As measured, Ga2Nb3 (P4/mbm) has a volume of 16.77 Å³/atom (diffraction). We ran r²SCAN on Ga₂Nb₃ in P4/mbm and found that its volume per atom is 17 Å³/atom.

When TaAgNa₂O₄ in P2/c is calculated with r²SCAN, the volume per atom is 13 Å³/atom.

When TlGe₃TeI₅ in Pm is calculated with optB86b-vdW, the volume per atom is 36 Å³/atom.

We ran vdW-DF-cx on Sn₂LiSb₂ in R-3m and found that its volume per atom is 27 Å³/atom.

We ran r²SCAN on CuLaLi₂ in Cmcm and found that its volume per atom is 22 Å³/atom.

When AlLiSi₃O₈ in C2 is calculated with r²SCAN, the volume per atom is 13 Å³/atom.

Measurements on AgReO4 (I41/a) find a volume of 14.18 Å³/atom (297 K, diffraction). When scheelite-type silver perrhenate is calculated with r²SCAN, the volume per atom is 14 Å³/atom.

We ran r2SCAN+rVV10 on GaGeSe in P6₃mc and found that its volume per atom is 24 Å³/atom.

When V4MoO13 in P1 is calculated with r²SCAN, the volume per atom is 13 Å³/atom.

We ran r²SCAN on AlSrSiH in P3m1 and found that its volume per atom is 19 Å³/atom.

When ReThN₃ in R-3c is calculated with r2SCAN+rVV10, the volume per atom is 12 Å³/atom.

We ran r2SCAN+rVV10 on HfNaSe₂ in R-3m and found that its volume per atom is 22 Å³/atom.

As measured, Pb(OH)Cl (C2/m) has a volume of 17.49 Å³/atom (diffraction). When lead hydroxychloride in C2/m is calculated with rev-vdW-DF2, the volume per atom is 18 Å³/atom.

When TiHg₃Se₂F₆ in P-3m1 is calculated with r2SCAN+D4, the volume per atom is 19 Å³/atom.

When Bi₂AcLi₃ in P-3m1 is calculated with r²SCAN, the volume per atom is 26 Å³/atom.

When CsLuBeTe3 in Cmcm is calculated with r2SCAN+rVV10, the volume per atom is 34 Å³/atom.